Simulation summary

[r2SCAN+rVV10] NH4Al(CO3)(OH)2 in #62 (remark: without LO-TO splitting): highest optical phonon frequency at Γ = 3589 cm-1
[r2SCAN+rVV10] InAsSe3 in #36 (remark: without LO-TO splitting): highest optical phonon frequency at Γ = 250 cm-1
[DFT-r2SCAN] Ti3TeO8 in #1 (remark: without LO-TO splitting): highest optical phonon frequency at Γ = 935 cm-1
[DFT-r2SCAN] CsReF6 in #148 (remark: without LO-TO splitting): highest optical phonon frequency at Γ = 682 cm-1
[DFT-r2SCAN] KLiTmF5 in #14 (remark: without LO-TO splitting): highest optical phonon frequency at Γ = 583 cm-1
[DFT-r2SCAN] marcasite-type RuN2 (remark: without LO-TO splitting): highest optical phonon frequency at Γ = 1019 cm-1
[r2SCAN+U] double perovskite Ca2CoReO6 (remark: without LO-TO splitting): highest optical phonon frequency at Γ = 786 cm-1
[DFT-r2SCAN] Na2Ge2S5 in #63 (remark: without LO-TO splitting): highest optical phonon frequency at Γ = 457 cm-1
[DFT-r2SCAN] Ba2ZnO2F2 in #139 (remark: has imaginary modes; without LO-TO splitting): highest optical phonon frequency at Γ = 501 cm-1
[r2SCAN+rVV10] K2SeBr6 in #128 (remark: has imaginary modes; without LO-TO splitting): highest optical phonon frequency at Γ = 219 cm-1
[DFT-r2SCAN] Ca2Pb in #62 (remark: without LO-TO splitting): highest optical phonon frequency at Γ = 209 cm-1
[r2SCAN+U] ZnCoIrO6 in #163 (remark: without LO-TO splitting): highest optical phonon frequency at Γ = 716 cm-1
[DFT-r2SCAN] BaSr(CO3)2 in #15 (remark: without LO-TO splitting): highest optical phonon frequency at Γ = 1475 cm-1
[DFT-r2SCAN] rock-salt ScN in #225 (remark: without LO-TO splitting): highest optical phonon frequency at Γ = 297 cm-1 [measured: ScN (Fm-3m): highest zone-centre phonon = 340.7 cm⁻¹ (film, spectroscopic ellipsometry)]
[r2SCAN+U] MnAlIrO6 in #163 (remark: without LO-TO splitting): highest optical phonon frequency at Γ = 661 cm-1
[DFT-r2SCAN] CaPb2UO6 in #14 (remark: without LO-TO splitting): highest optical phonon frequency at Γ = 700 cm-1
[r2SCAN+U] In2AlVO6 in #146 (remark: without LO-TO splitting): highest optical phonon frequency at Γ = 679 cm-1
[r2SCAN+rVV10] NbS2F2 in #2 (remark: without LO-TO splitting): highest optical phonon frequency at Γ = 591 cm-1
[DFT-r2SCAN] PrNiIn in #189 (remark: without LO-TO splitting): highest optical phonon frequency at Γ = 181 cm-1
[r2SCAN+U] Ti2Sn(PO4)3 in #167 (remark: has imaginary modes; without LO-TO splitting): highest optical phonon frequency at Γ = 1059 cm-1
[DFT-r2SCAN] MgTiMoO6 in P42nm (remark: has imaginary modes; without LO-TO splitting): highest optical phonon frequency at Γ = 865 cm-1
[DFT-r2SCAN] PbC4NH5S2 in #2 (remark: without LO-TO splitting): highest optical phonon frequency at Γ = 3471 cm-1
[DFT-r2SCAN] BaSr2In6O12 in #174 (remark: without LO-TO splitting): highest optical phonon frequency at Γ = 590 cm-1
[r2SCAN+U] Zn2TiWO6 in #146 (remark: has imaginary modes; without LO-TO splitting): highest optical phonon frequency at Γ = 733 cm-1
[DFT-r2SCAN] V4Fe2Si5 in #72 (remark: without LO-TO splitting): highest optical phonon frequency at Γ = 557 cm-1
[DFT-r2SCAN] Nb4GaC3 in #194 (remark: without LO-TO splitting): highest optical phonon frequency at Γ = 657 cm-1
[DFT-r2SCAN] GaTaO4 in #12 (remark: without LO-TO splitting): highest optical phonon frequency at Γ = 938 cm-1
[DFT-r2SCAN] CoSF in #10 (remark: without LO-TO splitting): highest optical phonon frequency at Γ = 420 cm-1
[DFT-r2SCAN] lakargiite (CaZrO3) (remark: without LO-TO splitting): highest optical phonon frequency at Γ = 770 cm-1
[r2SCAN+rVV10] Ge4SeS3 in #6 (remark: has imaginary modes; without LO-TO splitting): highest optical phonon frequency at Γ = 322 cm-1
[r2SCAN+U] GaGeMoO6 in #102 (remark: without LO-TO splitting): highest optical phonon frequency at Γ = 834 cm-1
[DFT-r2SCAN] Sr2ScAlO5 in Cmc21 (remark: without LO-TO splitting): highest optical phonon frequency at Γ = 812 cm-1